Calculated properties

compound	symmetry	system	method	remark	result	measured
TaMoRh2 intermetallic	P4/mmm	(2+2) SL	GGA-PBEsol	-	formation energy -0.3 eV per atom	-
ordered Zr0.5Ti0.5Ir2Cu	P4/mmm	(1+1) SL	vdW-DF-cx	doubtful: it includes the strain energy of another functional's geometry	formation energy -0.5 eV per atom	-
CrB-type nickel monoboride	-	-	MS-B86bl	-	volume 8 Å³ per atom	volume 8.02 Å³/atom (diffraction)
AgCd5 intermetallic	P4/mmm	-	r²SCAN	-	volume 21 Å³ per atom	-
SiP	-	sheet, two layers, parallel, P over P	r2SCAN+D3(BJ)	-	binding energy of the two layers 0.190 J/m²	-
HfPtCo2Ni2 intermetallic	P-4m2	(2+2) SL	SevenNet-0 (machine-learned potential)	-	formation energy -0.5 eV per atom	-
FeCo2Pt2Pd3 intermetallic	I4mm	(1+1) SL	SOGGA	-	net magnetic moment 1.0 μB per atom	-
germanium disulfide	I-42d	-	GGA-PBEsol	-	bulk modulus 22 GPa	GeS2 (amorphous): bulk modulus 13.5 GPa
ScAgCuIn	F-43m	-	GGA-PBEsol	-	Poisson's ratio (Hill average) 0.345	-
In3Ga3As2Sb4	C222	1 + 1 superlattice	r²SCAN	-	density of states within about 0.4 eV of the Fermi level 0.373 states/eV per atom	-
ordered SrAgBiSe1.5S1.5	Pm	(1+1) SL	r²SCAN	-	mean electron effective mass 0.32 electron masses	-
Zr2Al3 intermetallic	Fdd2	-	LAK	-	density of states within about 0.4 eV of the Fermi level 0.504 states/eV per atom	-
CuAgAlFeS4	I-4	1 + 1 superlattice	DFT-LDA	not the ground state	net magnetic moment 0.5 μB per atom	-
VRu3 intermetallic	Pm-3m	-	DFT-LDA	doubtful: it includes the strain energy of another functional's geometry	formation energy -0.1 eV per atom	-
ordered Sr0.5Ca0.5NbO3	P4/mmm	(1+1) SL	HSE	-	density of states within about 0.4 eV of the Fermi level 0.217 states/eV per atom	-
V4Pt	R-3m	-	OFR2	-	density of states within about 0.4 eV of the Fermi level 1.101 states/eV per atom	-
ordered Ba0.5Ca0.5S0.5Te0.5	P21/m	-	PET-OMAD-S (machine-learned potential)	-	shear modulus (Hill average) 24.81 GPa; Young's modulus (Hill average) 62.09 GPa; highest zone-centre vibration of the computed cell 209.0 cm⁻¹; Poisson's ratio (Hill average) 0.251; longitudinal speed of sound in a polycrystal 4.082 km/s; transverse speed of sound in a polycrystal 2.353 km/s	-
germanium dibromide	P-3m1	-	r2SCAN+rVV10	-	volume 29 Å³ per atom	GeBr2 (P21/c): volume 30.49 Å³/atom (diffraction)
LaLuV2O8 (lanthanum lutetium vanadium oxide)	I-4m2	(1+1) SL	SCAN+rVV10	doubtful: it includes the strain energy of another functional's geometry	formation energy -3.3 eV per atom	-
ordered Cu2GeSe1.5S1.5	Pmm2	(1+1) SL	PET-OMAD-S (machine-learned potential)	-	volume 19 Å³ per atom	-
TiCu4GeSe3S3	Cm	(1+1) SL	r²SCAN	-	calculated band gap 0.3 eV	-
CoNi3Al2 intermetallic	Cm	-	PET-OMat-S (machine-learned potential)	-	volume 12 Å³ per atom	-
ordered Mg0.5Cd0.5CoNiIn	P-4m2	(1+1) SL	PBEsol+SOC	-	density of states within about 0.4 eV of the Fermi level 0.731 states/eV per atom; largest spin moment on one atom 0.411 μB; largest orbital moment on one atom, in size 0.041 μB	-
ordered CuAl0.5Ga0.5O2	P-6m2	(2+2) SL	HSE	-	mean electron effective mass 0.66 electron masses	-
TaHfTeSSe2	Pm	(2+2) SL	rVV10	-	calculated band gap 0.0 eV	-
W4BC	Pca21	(2+2) SL	GGA-PBEsol	-	density of states within about 0.4 eV of the Fermi level 0.444 states/eV per atom	-
Y3PSbAs	Pmmn	2 + 2 superlattice	r²SCAN	-	calculated band gap 0.0 eV	-
NbTiMoCo intermetallic	P4mm	-	r²SCAN	-	calculated band gap 0.0 eV	-
Ni2In3 intermetallic	P-3m1	-	SG4	-	volume 17 Å³ per atom	volume 17.65 Å³/atom (diffraction)
ordered NbSn0.5Si0.5As	P-4m2	(1+1) SL	HSE	doubtful: it includes the strain energy of another functional's geometry	formation energy -0.4 eV per atom	-
L12 Ni3Ge	-	-	PBEsol+DMFT	-	largest lasting moment of a d shell in the paramagnet 0.083 μB; largest instantaneous moment of a d shell 1.005 μB; mass enhancement of the quasiparticles 1.552	-
Hf4GaSn	P4/mcc	1 + 1 superlattice	GGA-PBEsol	-	volume 20 Å³ per atom	-